First-principles data

With r2SCAN meta-GGA, we obtain for the neutral Ag self-interstitial in cubic Ag3Se4V in P-43m (32-atom cell) a computed width of the largest electronic gap close to EF of 0.372 eV and a computed HOMO-LUMO energy gap ΔEHL of 0.000 eV.
With B3PW91, we obtain for a Cr substitutional on Sn in cubic perovskite BaO3Sn (1 in 8) (remark: doubtful) a computed width of the largest electronic gap close to EF of 2.493 eV. Experiment gives undoped BaO3Sn (cubic perovskite, Pm-3m) a band gap of 3.0 eV (indirect, approximate).
With HSE06 hybrid DFT, we obtain for a sheet of As2Te3 a computed width of the largest electronic gap close to EF of 0.937 eV and a computed HOMO-LUMO energy gap ΔEHL of 0.937 eV.
With HSE06 hybrid DFT, we obtain for CaMnF5 in C2/c (remark: not the ground state; doubtful) a computed width of the largest electronic gap close to EF of 3.013 eV.
Calculations on monoclinic AsS2Sb2 in C2/m with r2SCAN+rVV10 yield a computed width of the largest electronic gap close to EF of 0.345 eV and a computed HOMO-LUMO energy gap ΔEHL of 0.345 eV.
With SCAN0, we obtain for a Bi substitutional on As (next to 4 Ga) in tetragonal As5BGa2In2 in I-4m2 (1 in 25) a computed width of the largest electronic gap close to EF of 1.275 eV and a computed HOMO-LUMO energy gap ΔEHL of 1.275 eV.
With HSE06 hybrid DFT, we obtain for a P substitutional on S (site 1 of 3) in monoclinic SSeZn2 in Cm (1 in 9) a computed width of the largest electronic gap close to EF of 2.494 eV and a computed HOMO-LUMO energy gap ΔEHL of 0.000 eV.
Calculations on Ag substituting for Si (site 1 of 2) in SiSe2 in P21/c (6.25% Ag) with HSE06+D3(BJ) yield a computed width of the largest electronic gap close to EF of 1.348 eV, a computed HOMO-LUMO energy gap ΔEHL of 0.739 eV, a total spin magnetic moment of the cell of 1 Bohr magnetons and a largest on-site spin moment of 0.224 Bohr magnetons. In the lab, undoped SiSe2 (phase not stated) shows a band gap of 2.4 eV.
With HSE06 hybrid DFT, we obtain for a Pb substitutional on In in orthorhombic InS in Pnnm (1 in 16) a computed width of the largest electronic gap close to EF of 0.894 eV and a computed HOMO-LUMO energy gap ΔEHL of 0.000 eV. In experiments on undoped InS (orthorhombic, Pnnm), the band gap is 2.11 eV (single crystal, 10 K, optical absorption).
With r2SCAN meta-GGA, we obtain for trigonal Bi4GeSe7 in P-3m1 a computed width of the largest electronic gap close to EF of 0.678 eV and a computed HOMO-LUMO energy gap ΔEHL of 0.678 eV.
With mBEEF, we obtain for orthorhombic Lu2O4Sr in Cmcm a computed width of the largest electronic gap close to EF of 3.734 eV and a computed HOMO-LUMO energy gap ΔEHL of 3.734 eV.
With DD-r2SCANH, we obtain for an As substitutional on Nb in monoclinic InNbO4 (1 in 4) a computed width of the largest electronic gap close to EF of 5.207 eV and a computed HOMO-LUMO energy gap ΔEHL of 5.207 eV.
With HSE06 hybrid DFT, we obtain for hexagonal NaPZn in P63/mmc a computed width of the largest electronic gap close to EF of 1.968 eV and a computed HOMO-LUMO energy gap ΔEHL of 1.968 eV.
With TASK, we obtain for Mg2Cd2SeTe3 in Pmm2 a computed width of the largest electronic gap close to EF of 2.697 eV and a computed HOMO-LUMO energy gap ΔEHL of 2.697 eV.
Calculations on MgHgSe2 in P21/m with DD-r2SCANH yield a computed width of the largest electronic gap close to EF of 1.506 eV and a computed HOMO-LUMO energy gap ΔEHL of 1.506 eV.
With r2SCAN meta-GGA, we obtain for KGa3 in F222 a computed width of the largest electronic gap close to EF of 0.424 eV and a computed HOMO-LUMO energy gap ΔEHL of 0.424 eV.